Calculated properties

Calculations on TlF [P-3m1] with rev-vdW-DF2 yield a volume per atom of 26.4 Å³/atom. When TlF (Pma2) is measured, the volume is 21.63 Å³/atom (diffraction). With AMSET without the carriers' screening of phonons (r2SCAN's bands fitted to HSE06's, with spin-orbit coupling), we obtain for LiMoO₂ [No. 2] (temperature: 900, bands: hse06, carriers: electrons, doping: 19) an electron mobility at 900 K (AMSET) of 2 cm²/Vs, an AMSET-calculated n-type mobility at 900 K along the axis with the second-highest mobility of 1 cm²/Vs, a relative contribution of polar optical phonons to electron scattering in the pure crystal at 900 K of 93 %, an intrinsic electron–polar-phonon scattering rate at 900 K of 431.3 per ps, an AMSET-calculated mobility at 900 K for an electron concentration of 10¹⁹ cm⁻³ of 2 cm²/Vs and an electron conductivity σ_n at 900 K (10¹⁹ electrons/cm³, AMSET) of 4 S/cm. Calculations on SrCa₆Pd₃O₁₂ [No. 13] with r2SCAN yield a volume per atom of 12.9 Å³/atom. Calculations on RaPo [No. 225] (temperature: 300) with Boltzmann equation in r2SCAN yield an average κ_L (r2SCAN, 300 K) of 5.05 W/m·K, a r2SCAN BTE phonon thermal conductivity κ_ph in the direction of poorest heat conduction at 300 K of 5.05 W/m·K, a κ_L anisotropy (max/min) at 300 K from the r²SCAN phonon BTE of 1.00, a mean relative phonon linewidth at 300 K (BTE, r2SCAN) of 1.14 % and a relative coherence contribution to the lattice thermal conductivity at 300 K (BTE, r2SCAN) of 0.61 %. With r2SCAN, we obtain for calcium metavanadate [No. 12] an enthalpy of formation of -2.81 eV atom⁻¹. In the lab, CaV2O6 (C2/m) shows a formation enthalpy of -2330 kJ/mol (298 K). With r2SCAN+rVV10, we obtain for the (2 1 0) surface plane of ordered Cd₀.₅Zn₀.₅S [No. 33] a surface formation energy of 0.59 J/m^2. Calculations on thorium silicate [No. 14] with r2SCAN yield a density ρ of 7.21 g/cc, an energy relative to competing phases of 13 meV/atom and an energy of cohesion of 7.25 eV atom⁻¹. When ThSiO4 (P21/c) is measured, the density is 7.1 g/cm³ (huttonite). With r2SCAN, we obtain for Ni₃GaTe₂ [No. 194] an enthalpy of formation of -0.31 eV atom⁻¹.